Simulation summary

| Formula | Space group | Theory | Result | measured |
|---|---|---|---|---|
| Zr5Pb3 | P63/mcm | B3LYP | a-axis length 8.696 Å; lattice parameter c 5.914 Å | a = 8.529, c = 5.864 Å (D8_8) |
| rubidium-intercalated graphite (RbC₈) | - | LAK | a-axis length 4.958 Å; unit-cell edge length b 8.588 Å; lattice parameter c 22.927 Å | a = 4.95, c = 22.78 Å (on the paper's own axes) |
| Pd₂In₃ | P3̄m1 | optB86b-vdW | a-axis length 4.557 Å; lattice parameter c 5.582 Å | a = 4.53, c = 5.5 Å (D5_13 type) |
| CsDyZnTe₃ | Cmcm | r2SCAN+D3 | a-axis length 4.377 Å; unit-cell edge length b 16.798 Å; lattice parameter c 11.610 Å | a = 4.384, b = 16.709, c = 11.619 Å (153 K, diffraction, on the paper's own axes) |
| rhombohedral bismuth(III) iodide | - | DFT (PBEsol) | a-axis length 7.573 Å; lattice parameter c 20.867 Å | a = 7.525, c = 20.703 Å (trigonal layered) |
| Yb₂CdS₄ | Fd3̄m | r2SCANh | a-axis length 11.098 Å | a = 11.068 Å (spinel) |
| manganocolumbite (manganese(II) niobate) | - | r2SCAN0 | a-axis length 14.411 Å; unit-cell edge length b 5.747 Å; lattice parameter c 5.052 Å | a = 14.424, b = 5.761, c = 5.084 Å (diffraction, on the paper's own axes) |
| Th3Si2 | P4/mbm | optB86b-vdW | a-axis length 7.819 Å; lattice parameter c 4.136 Å | a = 7.841, c = 4.166 Å (tetragonal) |